DFT results

compound, space group, case, functional, remark, result, experiment
monoclinic CrBr2, C2/m, external pressure of 1.5 GPa, PBEsol0, not the ground state, net magnetic moment 1.33 μB/atom, -
rhombohedral CoNi2SO6, R3, -, PBE, -, density 5.198 g/cm³; mean distance to the nearest neighbour 1.816 Å; lattice constant a 4.943 Å; mean distance from the S site to its 6 nearest neighbours 1.762 Å, -
cubic Laves phase Au2Na, -, fixed Au2Bi cell, PET-MAD-S 1.6 (machine-learned potential), -, shear modulus (Hill average) 20.03 GPa; Young's modulus (Hill average) 53.69 GPa; elastic constant C11 73.29 GPa; elastic constant C12 47.51 GPa; elastic constant C44 26.91 GPa; Poisson's ratio (Hill average) 0.341, -
trigonal SrGaGeH, P3m1, biaxially strained by -2% in the (10-10) plane, PBE, -, lattice constant c 4.928 Å; density 5.001 g/cm³; mean distance to the nearest neighbour 2.142 Å; shortest distance from H to its first shell of neighbours 1.794 Å; longest distance from H to its first shell of neighbours 1.794 Å; strain normal to the (10-10) plane 0.945 %, -
monoclinic GeSiN2O, Cm, -, PBEsol, -, lattice constant a 5.637 Å; lattice constant b 9.108 Å; lattice constant c 4.995 Å; density 3.748 g/cm³; mean distance to the nearest neighbour 1.712 Å, -
cubic LiMn3Fe4O12, Im-3, -, r2SCAN, -, largest spin moment on one atom 3.880 μB, -
monoclinic Li3CrFe2O6, C2/m, -, PBE+U, -, net magnetic moment 0.00 μB/atom, -
orthorhombic ordered Mg0.5Hg0.5F2, Cmmm, biaxially strained by -0.8% in the (100) plane, PBE, -, static dielectric constant 8.5, -
InAlSe3, R-3c, at 4 GPa, PBE, -, change in volume -6.073 %, -
AsBiO4, Cmcm, -, CHGNet 0.3.0 (machine-learned potential), -, shear modulus (Hill average) 19.09 GPa; Young's modulus (Hill average) 49.93 GPa; Poisson's ratio (Hill average) 0.308; longitudinal speed of sound in a polycrystal 3.405 km/s; transverse speed of sound in a polycrystal 1.794 km/s; elastic Debye temperature 235.8 K, -
monoclinic YSc4N5, C2/m, biaxially strained by -3% in the (010) plane, PBE, -, lattice constant a 10.47 Å; lattice constant b 3.303 Å; lattice constant c 7.742 Å; density 4.828 g/cm³; mean distance to the nearest neighbour 2.197 Å; shortest distance from Y to its first shell of neighbours 2.298 Å, -
orthorhombic SnGa2O4, Ama2, "+6.75% shear, axes [001] and [100]", PET-OMat-S+D3(BJ) (machine-learned potential), -, energy relative to the unstrained cell 7.470 meV/atom; shear stress 2.356 GPa, -
trigonal Ag2Ga2SSe3, P3m1, -, PET-OMAD-S (machine-learned potential), doubtful: it includes the strain energy of another functional's geometry, formation energy -0.10 eV/atom, -
TiSi2-type TiGe2, -, uniaxial strain ε = +0.75% along [010], PBE, -, density of states within about 0.2 eV of the Fermi level 0.355 states/eV per atom, -
tetragonal BaCaNb2O6, P4/mmm, "+2.25% [100] uniaxial strain, lateral dimensions fixed", PET-MAD-S 1.6 (machine-learned potential), -, "energy relative to the unstrained cell 6.638 meV/atom; uniaxial stress, positive in tension 6.860 GPa", -
WMoSe2Te2, P-6m2, -, PBE+D3(BJ), -, volume 21.9 Å³/atom, -
ordered ZrS0.5Se1.5, -, atomically thin sheet, PBEsol, doubtful, mean electron effective mass 0.82 m_e, -
orthorhombic ZrVSiGe, Pmm2, -, vdW-DF-cx, -, volume 16.2 Å³/atom, -
monoclinic NbTi3O8, C2/m, biaxially strained by -2.4% in the (001) plane, PBEsol, -, volume 10.5 Å³/atom, -
hexagonal Mn2P, P-62m, magnetic ordering: ferromagnetic, r2SCAN, "doubtful: the average over energy may be far from the value at the Fermi level itself, and can even change the other way", density of states within about 0.2 eV of the Fermi level 0.633 states/eV per atom, -
trigonal PtPbCSn, P3m1, -, MACE-MPA-0 (machine-learned potential), -, volume 21.5 Å³/atom, -
HfZrN2, P4/mmm, at 3 GPa, PBEsol, -, volume 11.4 Å³/atom, -
monoclinic PdNi3GeSi3, Pm, biaxially strained by -1% in the (100) plane, r2SCAN, -, lattice constant a 5.345 Å; lattice constant b 3.345 Å; lattice constant c 5.751 Å; density 7.097 g/cm³; mean distance to the nearest neighbour 2.302 Å; shortest distance from Ge to its first shell of neighbours 2.385 Å, -
orthorhombic Pb3Sn3STe5, Pmmm, uniaxial strain ε = -0.75% along [001], r2SCAN, -, "energy relative to the unstrained cell 0.303 meV/atom; uniaxial stress, positive in tension -0.395 GPa", -
trigonal BaSrMg4Bi4, P-3m1, uniaxial strain ε = -1.2% along [1-100], PBE, -, volume 33.6 Å³/atom, -
tetragonal FeB, I41/amd, -, rev-vdW-DF2, -, net magnetic moment 0.66 μB/atom, "FeB (beta-FeB type, Pnma): saturation moment per atom 0.55 μB (4 K, magnetometry)"
ilmenite CdTiO3, R-3, "+2% equibiaxial strain in (0001), other strain components zero", PBEsol, -, mean distance to the nearest neighbour 1.970 Å; shortest distance from Cd to its first shell of neighbours 2.254 Å; longest distance from Cd to its first shell of neighbours 2.450 Å, -
hexagonal TaVN2, P-6m2, external pressure of 12 GPa, r2SCAN, -, density of states within about 0.2 eV of the Fermi level 0.059 states/eV per atom, -
rhombohedral NiSnAs2, R3m, -, PBEsol, -, density of states within about 0.2 eV of the Fermi level 0.627 states/eV per atom; mean Fermi velocity 5.163 10⁵ m/s, -
cubic RuCrCoSi, F-43m, -, PBEsol, -, elastic Debye temperature 450.7 K, -
hexagonal InScAsI, P-6m2, external pressure of 1 GPa, vdW-DF-C09, -, volume 29.5 Å³/atom, -
PtRh2Ni3Al6, Pmm2, -, SevenNet-0 (machine-learned potential), doubtful: it relaxed to a cell whose proportions differ from the given one's by over 8%; without LO-TO splitting, highest zone-center phonon frequency 375 cm-1, -